{"compound": "tetragonal InTe", "space_group": "I4/mcm", "method": "r2SCAN meta-GGA", "theoretical max. energy gap near E_F [eV]": 0.222, "theoretical E_gap (HOMO-LUMO) [eV]": 0.222, "lab value": "band gap = 0.4 eV (tetragonal TlSe-type, 77 K, scanning tunnelling spectroscopy)"}
{"compound": "Ti3Nb2CN4", "space_group": "Cm", "system": "point defect V_{N}⁰ (site 4 of 4), 30 atoms per supercell", "method": "r2SCAN meta-GGA", "average DOS within approximately ±0.4 eV of the Fermi level [states/eV per atom]": 0.386}
{"compound": "MoReS2Te2", "space_group": "Imm2", "system": "point defect P_{S} (next to 1 Mo and 2 Re), 12.5% P substitution", "method": "DFT (PBE)", "average DOS within approximately ±0.4 eV of the Fermi level [states/eV per atom]": 0.471}
{"compound": "Li2PNO2", "space_group": "Cmc21", "system": "point defect N_{i}⁰, relative to the pure elements, supercell of 48 atoms", "method": "PBE+D3", "remark": "doubtful: it includes the strain energy of another functional's geometry", "formation enthalpy [eV]": 4.00}
{"compound": "SrCaC2As4", "space_group": "Pmmm", "system": "La substituting for Sr, 1 in 4", "method": "r2SCAN meta-GGA", "energy of substitution [eV]": -0.24}
{"compound": "BeZn4Se5", "space_group": "I-4m2", "system": "(100) surface plane, 5.9-Å-thick slab", "method": "DFT (PBE)", "theoretical E_g^dir [eV]": 2.009}
{"compound": "RuNiSi2", "space_group": "P21", "system": "(001) surface plane, 9.1-Å-thick slab", "method": "DFT (PBEsol)", "surface energy per unit area [J/m2]": 2.15}
{"compound": "Zn5S2Se2Te", "space_group": "I-4m2", "system": "(100) surface, 8.1 Å film", "method": "DFT (PBE)", "electron affinity (EA) [eV]": 3.78}
{"compound": "Sb2S2BrI", "space_group": "Pmn21", "system": "nanosheet, number of layers: 1", "method": "r2SCAN+rVV10", "theoretical bandgap energy [eV]": 2.08}
{"compound": "Hf4CN2", "space_group": "I4/mmm", "system": "point defect O_{N}, substitution level 1/10", "method": "SevenNet-l3i5 (machine-learned potential)", "energy of substitution [eV]": -0.83}
{"compound": "Cu3Au-type Pt3Mn", "system": "(111) surface plane, 4.5-Å-thick slab", "method": "DFT (PBE)", "work function [eV]": 5.16}
{"compound": "Ga5AlAs6", "space_group": "R3", "system": "point defect As_{Al}⁰, relative to the pure elements, supercell of 48 atoms", "method": "r2SCAN+rVV10", "remark": "doubtful: it includes the strain energy of another functional's geometry", "formation enthalpy [eV]": 2.50}
{"compound": "PbF2", "space_group": "P212121", "system": "(001) surface plane, 12.1-Å-thick slab", "method": "PW91", "E_vac − E_VBM [eV]": 6.30}
{"compound": "Mn2CuSn", "space_group": "Ama2", "method": "DFT-LDA", "remark": "doubtful: it includes the strain energy of another functional's geometry", "formation energy from the elements [eV/atom]": 0.20}
{"compound": "Na2S", "system": "(111)-oriented film, roughly 11 Å in thickness, outermost Na sites occupied by Li", "method": "DFT (PBEsol)", "E_vac − E_VBM [eV]": 5.17}
{"compound": "rutile MoO2", "space_group": "P42/mnm", "system": "(001) surface, 4.0 Å film", "method": "r2SCAN meta-GGA", "surface energy per unit area [J/m2]": 1.67}